First-principles data

HSE06 predicts that Mn3Si (space group Pm-3n) (at 4 GPa) (remark: doubtful) has a volume of 14.8 Å³ per atom. As measured, Mn3Si (Fm-3m) at ambient pressure has a volume of 11.71 Å³/atom (diffraction).
PET-MAD-S 1.6 (machine-learned potential) predicts that ordered Hf0.5Ti0.5Nb0.5Ta0.5C2 (space group P-1) (-0.8% biaxial strain in the (100) plane) has a volume of 11.1 Å³ per atom.
r2SCAN predicts that TaFeGa5 (space group P4/mmm) (-0.75% biaxial strain in the (001) plane) has a volume of 15.0 Å³ per atom.
r2SCAN gives As4Te3 (space group R-3m) a volume of 26.6 Å³ per atom.